Computed values

* ordered In0.5Al0.5Sb (P-4m2), -2.25% equibiaxial strain in (001): PBE calculated band gap 0.33 eV
* TiHfO4 (Cmmm): SevenNet-l3i5 (machine-learned potential) volume 11.7 Å³ per atom
* zinc-blende cadmium sulfide, -2% [001] uniaxial strain: Stillinger-Weber (force field) volume 24.6 Å³ per atom [measured: unstrained CdS (F-43m): volume 24.81 Å³/atom (diffraction)]
* Mn2Pt3Ni3 (P63/mmc): PBE largest spin moment on one atom 3.510 μB
* Ni2Cu3 (C2/m), -2% [100] uniaxial strain: EAM (force field) volume 11.5 Å³ per atom
* Y2InGaO6 (P-6m2), +1% equibiaxial strain in (10-10): PBEsol volume 13.3 Å³ per atom
* ε-indium monoselenide (P-6m2), -1.5% equibiaxial strain in (0001): PBE+D3(BJ) (remark: without LO-TO splitting) top optical phonon 231 cm⁻¹ [measured: unstrained InSe (P-6m2): highest zone-centre phonon 226 cm⁻¹ (Raman scattering)]
* ordered W0.75Mo0.25Se2 (Pmm2): GLLB-SC calculated band gap 1.27 eV
* TiNbO4 (Cmmm): MACE-MPA-0 (machine-learned potential) energy relative to the P-421m structure -2.62 meV/atom
* FeMo2 (P-3m1), P-3m1 site ordering, fraction of unlike pairs = 42%: MS2 energy of formation 0.13 eV per atom
* W2Mo2S7Se (Pm), -0.5% equibiaxial strain in (001): GFN1-xTB (tight binding) mean electron mass 0.83 electron masses
* MoSSe (P-6m2): CHGNet 0.3.0+D3(BJ) (machine-learned potential) (remark: without LO-TO splitting) top optical phonon 403 cm⁻¹ [measured: MoSSe (P3m1): highest zone-centre phonon 442 cm⁻¹ (film, 1 layer, 10 K, Raman)]
* ordered AlAs0.75Sb0.25 (Pmm2): PBEsol (remark: without LO-TO splitting) top optical phonon 370 cm⁻¹
* Mn2CoNi (Pmmm), under 4 GPa: rVV10 density of states within about 0.4 eV of the Fermi level 1.293 states/eV per atom, spin polarisation near the Fermi level -0.07 %, largest spin moment on one atom 2.202 μB
* ordered SnS1.5Se0.5, sheet, +6% uniaxial strain along the shortest lattice vector: LDA electron affinity 5.83 eV
* Mn3VAs3 (C2/m): PBE net moment 1.09 μB per atom
* Cs2AuTlI6 (P4/mmm), under 4 GPa: LDA volume 35.3 Å³ per atom
* ordered Sc0.5Al0.5N (P3m1): PBEsol energy of formation -1.54 eV per atom
* LaLuAl2O6 (I-42m): r²SCAN0+D4 calculated band gap 6.47 eV
* ordered W0.5Mo0.5Se2 (P-6m2), +0.8% equibiaxial strain in (0001): PBEsol0 calculated smallest direct gap 2.424 eV [measured: unstrained W0.5Mo0.5Se2 (alloy, P63/mmc): smallest direct gap 1.56 eV (optical absorption at room temperature)]
* Mg2ScTa (Pmm2), +1.6% equibiaxial strain in (001): PET-OMat-S (machine-learned potential) volume 21.3 Å³ per atom
* NbW3CrN5 (P3m1), -1% equibiaxial strain in (0001): PBE strain normal to the (0001) plane 0.545 %
* Tl2Ba2CuO6 (Tl-2201) (I4/mmm), +0.75% equibiaxial strain in (100): PBE lattice constant c 24.03 Å, density 7.615 g/cm³, mean distance to the nearest neighbour 2.145 Å, shortest distance from Cu to its first shell of neighbours 1.944 Å, longest distance from Cu to its first shell of neighbours 1.968 Å [measured: unstrained Tl2Ba2CuO6 (I4/mmm): density 8.06 g/cm³; unstrained Tl2Ba2CuO6 (tetragonal I4/mmm): a = 3.9, c = 23.2 Å]
* In4AlAs5 (I-4m2): PBEsol lattice constant a 4.249 Å, lattice constant c 29.96 Å, density 5.285 g/cm³, mean distance to the nearest neighbour 2.586 Å, shortest distance from As to its first shell of neighbours 2.496 Å, longest distance from As to its first shell of neighbours 2.633 Å
* rock-salt germanium selenide (Fm-3m): PBE longitudinal speed of sound in a polycrystal 4.599 km/s, transverse speed of sound in a polycrystal 2.822 km/s, elastic Debye temperature 328.0 K
* HfTi2NbSi8 (Amm2): PET-OMAD-S (machine-learned potential) volume 14.6 Å³ per atom
* trigonal selenium (P3121), -1% [11-20] uniaxial strain: LDA (remark: doubtful: it relaxed to a cell whose proportions differ from the given one's by over 8%) hole mass (harmonic mean over directions) 0.171 m_e, energy relative to the unstrained cell 0.309 meV/atom, uniaxial stress, positive in tension -0.358 GPa [measured: unstrained Se (trigonal, P3121): hole mass 1.4 m_e (density-of-states)]
* high quartz (silica), -0.5% [0001] uniaxial strain: CHGNet 0.3.0 (machine-learned potential) lowest optical phonon at the zone centre (negative if imaginary) -29.16 cm⁻¹
* Sc2Ge2Te5 (P-3m1), -2.4% equibiaxial strain in (0001): rev-vdW-DF2 energy relative to the unstrained cell 9.203 meV/atom, mean in-plane stress, positive in tension -2.178 GPa
* Cd3ZnSe4 (Cmmm): AM05 energy of formation -0.44 eV per atom
* Al2PAs (P3m1), +0.75% biaxial strain in the (0001) plane: PBEsol calculated band gap 1.26 eV
* Cu7Ni (Fm-3m): EAM (force field) volume 11.7 Å³ per atom